crystal, space group, system, method, remark, result, expt.
AlB2-type ZrB2, P6/mmm, -, BLYP, -, stiffness matrix element C33 391 GPa; stiffness matrix element C44 218 GPa; stiffness matrix element C66 226 GPa, "C33 = 436 GPa (single crystal, 300 K, rectangular parallelepiped resonance), C44 = 248 GPa (hexagonal), C66 = 255.4 GPa (single crystal, 300 K, rectangular parallelepiped resonance)"
rhombohedral germanium monotelluride, -, -, rVV10, -, V/N 29 A^3/atom, GeTe (Fm-3m): volume = 26.81 Å³/atom (diffraction)
orthorhombic α-copper thiocyanate, -, -, r2SCAN+D3, -, lattice parameter along the a axis 6.519 Å; lattice parameter b 10.953 Å; lattice parameter c 7.069 Å, "a = 6.662, b = 10.994, c = 7.224 Å (diffraction, on the paper's own axes)"
trigonal lithium hexafluorozirconate, -, -, MS2, without LO-TO splitting, highest phonon wavenumber at q = 0 (without LO–TO splitting) 578 1/cm, -
rhombohedral antimony, "R-3m, No. 166", -, PBE+D3, -, bulk modulus B 46 GPa, "bulk modulus = 39.7 GPa (298 K, high-pressure X-ray diffraction)"
LaAu2Ge2, I4/mmm, -, revTPSS, -, longitudinal elastic wave velocity 3.83 km/s; transverse speed of sound 2.00 km/s; Debye characteristic temperature 242 K, -
manganese(II) sulfate (MnSO4), "Cmcm, No. 63", -, PBE, -, lattice parameter along the a axis 5.332 Å; lattice parameter b 8.195 Å; lattice parameter c 6.920 Å, "a = 5.267, b = 8.046, c = 6.848 Å (diffraction, on the paper's own axes)"
orthorhombic Fe7C3, "Pnma, No. 62", -, r2SCANh, perhaps far from converged in the k-mesh, stiffness matrix element C33 295 GPa; stiffness matrix element C44 82.4 GPa; stiffness matrix element C66 65.1 GPa, -
L12 uranium trialuminide, -, -, optB88-vdW, in its own antiferromagnetic order, net magnetization 0.0 μ_B/atom, -
C15 Laves phase CeIr2, -, -, PBE, -, lattice parameter along the a axis 7.623 Å, a = 7.571 Å (C15 Cu2Mg type)
antifluorite rubidium monoxide, -, -, MS2, -, heat of formation -0.9 eV per atom, "formation enthalpy = -330 kJ/mol (antifluorite, 298 K)"
vulcanite copper(II) telluride, "Pmmn, No. 59", -, PBE0, -, V/N 24 A^3/atom, volume = 22.45 Å³/atom (diffraction)
β-magnesium silicide, -, -, revTPSS, -, computed band gap 0.1 eV, "band gap = 0.78 eV (antifluorite, indirect, extrapolated to 0 K, electrical measurements)"
cubic perovskite cesium calcium chloride, "Pm-3m, No. 221", -, r2SCAN0, -, computed minimum vertical gap between the valence and conduction bands 8.11 eV, -
Heusler Mn2VGa, Fm-3m, -, revPBE, -, net magnetization 0.5 μ_B/atom, "saturation moment per atom = 0.45 μB (polycrystal, 5 K, SQUID VSM magnetisation)"
ScSI, "Pmmn, No. 59", -, PBE0, -, heat of formation -1.9 eV per atom, -
perovskite KMgF3, Pm-3m, -, r2SCANh, -, computed band gap 9.4 eV, -
rock salt barium monoxide, "Fm-3m, No. 225", -, vdW-DF3-opt2, -, computed band gap 1.9 eV, "band gap = 3.8 eV (cubic, 300 K)"
Heusler Co2FeGe, "Fm-3m, No. 225", -, PBE0, -, net magnetization 1.5 μ_B/atom, saturation moment per atom = 1.385 μB (full-Heusler)
Re4Si7, "Cm, No. 8", -, B3LYP, -, V/N 14 A^3/atom, -
LiF, Fm-3m, -, r2SCANh, "of the electrons alone, at long wavelengths", index of refraction 1.40; birefringence Δn 0.000, "refractive index = 1.3921 (at 587.56 nm, 293 K)"
huntite-type gadolinium iron borate, -, -, "BLYP, Reuss's bound, as under hydrostatic pressure", -, bulk modulus B 140 GPa, -
yttrium nickel borocarbide (YNi2B2C), "I4/mmm, No. 139", -, RPBE, -, longitudinal elastic wave velocity 6.70 km/s; transverse speed of sound 3.47 km/s; Debye characteristic temperature 514 K, "Debye temperature = 489 K (calorimetric, specific heat)"
LaPdBi, "F-43m, No. 216", -, r2SCAN, -, bulk modulus B 76 GPa, -
demicheleite-(I) (bismuth sulfide iodide), "Pnma, No. 62", -, LDA, -, heat of formation -0.4 eV per atom, "formation enthalpy = -116.3 kJ/mol, or -0.4018 eV/atom (powder, 298 K, decomposition pressure measurements)"
pyrite-type platinum diantimonide, "Pa-3, No. 205", -, r2SCAN+rVV10, -, longitudinal elastic wave velocity 4.53 km/s; transverse speed of sound 2.60 km/s; Debye characteristic temperature 302 K, "Debye temperature = 325 K (single crystal, 300 K, calorimetric, approximate, n-type, n = 2.26e18 cm-3 at 77 K, heat capacity)"
Cs3Nb2AsSe11, "Cc, No. 9", structure relaxed with r2SCAN+rVV10, mTASK, -, computed minimum vertical gap between the valence and conduction bands 1.97 eV, -
K2Ce(PO4)2, I41/amd, -, optB88-vdW, -, heat of formation -2.7 eV per atom, -
alpha-germanium, -, -, revTPSS, -, long-wavelength transverse optical (TO) phonon frequency 292 1/cm; long-wavelength LO phonon frequency ωLO 292 1/cm, "zone-centre TO phonon = 298 cm⁻¹ (diamond, 300 K, Raman), zone-centre LO phonon = 37 meV (p-type)"
vysotskite (PdS), P42/m, -, PBEsol, -, lattice parameter along the a axis 6.403 Å; lattice parameter c 6.579 Å, "a = 6.43, c = 6.63 Å (tetragonal)"
chalcopyrite silver aluminium sulfide, -, -, r2SCAN0, -, computed minimum vertical gap between the valence and conduction bands 4.25 eV, "band gap = 3.13 eV (single crystal, room-temperature gap)"
BaMn2P2, "I4/mmm, No. 139", -, rVV10, -, V/N 19 A^3/atom, volume = 21.29 Å³/atom (diffraction)